First-principles data

According to r2SCAN+SOC, LuAgMo2O8 (P-3m1) (at 20 GPa) has a hole eff. mass (directional harmonic avg.) of 2.620 m₀.

At the AM05 level, ScPb2TaO6 (P4/mbm) shows a hole eff. mass (directional harmonic avg.) of 0.713 m₀.

At the r2SCAN level, KAsHf2O6 (Amm2) (at 3 GPa) shows a hole eff. mass (directional harmonic avg.) of 1.851 m₀.

In experiments on FeSi2 (Cmce), the hole mass is 0.9 m_e (multi-band fit to Udono's measured conductivity). According to PBEsol, orthorhombic FeSi₂ (remark: doubtful) has a hole eff. mass (directional harmonic avg.) of 0.250 m₀.

At the PBEsol level, tetragonal NbAsO₅ (P4/nmm) (remark: doubtful) shows a hole eff. mass (directional harmonic avg.) of 2.457 m₀.

According to vdW-DF-cx, rhombohedral Na₄ZnP₂ (R3̄m) has a hole eff. mass (directional harmonic avg.) of 0.873 m₀.

At the r2SCAN level, monoclinic Tl₅Br₄I (C2/m) ((001)-plane biaxial strain: +1.5%) (remark: doubtful) shows a hole eff. mass (directional harmonic avg.) of 0.442 m₀.

At the r2SCAN level, orthorhombic Ag₂POF₅ (Imm2) (with the lattice vectors of Ag₂AsOF₅) (remark: doubtful) shows a hole eff. mass (directional harmonic avg.) of 7.694 m₀.

At the PBEsol level, rhombohedral BaRa₂Sc₃Si₃H₃ (R3) (remark: doubtful: it relaxed to a cell whose proportions differ from the given one's by over 8%) shows a hole eff. mass (directional harmonic avg.) of 0.658 m₀.

At the HISS level, C4H14Br2CoN2O6 (P21/c) (on the lattice of C4H14Cl2CoN2O6) shows a hole eff. mass (directional harmonic avg.) of 1.931 m₀ and a largest single-site spin moment (m_max) of 2.710 Bohr magnetons.

At the vdW-DF2 level, monoclinic Si₂HCl₅ (P2₁/c) (at 1 GPa) shows a hole eff. mass (directional harmonic avg.) of 2.496 m₀.

According to LAK, trigonal Zn₈S₅Se₂Te (P3m1) has a hole eff. mass (directional harmonic avg.) of 0.337 m₀ and a median energy of optical transitions of 6.549 eV.